[DFT-LDA] Li2HfF6 in P-31m: atomic volume = 10.2 Å3/atom [expt.: volume 11.06 Å³/atom (293 K, diffraction)]
[DFT-LDA] MgSe in P6_3mc: atomic volume = 25.3 Å3/atom
[PET-OMat-S (machine-learned potential)] Hf2ZrTiO8 in Amm2: atomic volume = 11.1 Å3/atom
[PBE+D3(BJ)] trigonal Te in P3221: atomic volume = 31.8 Å3/atom [expt.: volume 34.00 Å³/atom (diffraction)]
[GGA-PBEsol] cubic double perovskite Sr2ZnMoO6: atomic volume = 12.3 Å3/atom [expt.: Sr2ZnMoO6 (I4/m): volume 12.46 Å³/atom (diffraction)]
[PET-OMat-S (machine-learned potential)] HfZrTiN3 in P3m1, +1% biaxial strain in the (0001) plane: atomic volume = 11.3 Å3/atom
[MACE-MPA-0 (machine-learned potential)] La2GaYO6 in R-3: atomic volume = 13.9 Å3/atom
[Stillinger-Weber (force field)] Cd2ZnSeTe2 in Imm2: atomic volume = 29.9 Å3/atom